DFT results

According to r2SCAN, KBaHgBi (F-43m) has a volume of 37.2 Å³ per atom.

At the r2SCAN level, MgAgAs (F-43m) shows a volume of 20.7 Å³ per atom. Experiment gives it a volume of 20.25 Å³/atom (diffraction).

At the r²SCAN+rVV10 level, NbVO3(OH) (Cc) shows a volume of 9.9 Å³ per atom.

According to HSE06, chalcopyrite zinc germanium arsenide has a volume of 22.8 Å³ per atom. In experiments on it, the volume is 22.40 Å³/atom (diffraction).

At the r2SCAN level, lithium metaarsenite (P2/c) shows a volume of 13.2 Å³ per atom.

According to r2SCAN, Ca6NiAl2 (Immm) has a volume of 30.1 Å³ per atom.

At the r²SCAN+rVV10 level, CsK(OH)2·6H2O (Amm2) shows a volume of 8.9 Å³ per atom.

At the r2SCAN level, CoBe3B2 (P6/mmm) shows a volume of 7.2 Å³ per atom.

According to r2SCAN, UHfTa2C4 (R-3m) (NM calculation) has a volume of 12.2 Å³ per atom.

According to r2SCAN, barium hydride iodide (P4/nmm) has a volume of 29.3 Å³ per atom. Measurements on BaHI (P4/nmm) find a volume of 30.56 Å³/atom (diffraction).

According to r2SCAN, Cs2RbBiF6 (R3) has a volume of 24.5 Å³ per atom. Experimentally, Cs2RbBiF6 (Fm-3m) has a volume of 22.96 Å³/atom (diffraction).

According to r2SCAN, Li2VH4 (Pbam) has a volume of 8.3 Å³ per atom.

At the PBE level, Mn3Co4Sn (P4/mmm) shows a volume of 12.5 Å³ per atom.

At the r2SCAN level, rubidium hexafluorotantalate (Fm-3m) shows a volume of 26.3 Å³ per atom.

At the r²SCAN+rVV10 level, ordered Sn0.5Ge0.5Te (R3m) shows a volume of 29.5 Å³ per atom.

At the r²SCAN+rVV10 level, chromium(II) iodide (I4_1/amd) shows a volume of 33.0 Å³ per atom. Experiment gives CrI2 (Cmc21) a volume of 33.43 Å³/atom (diffraction).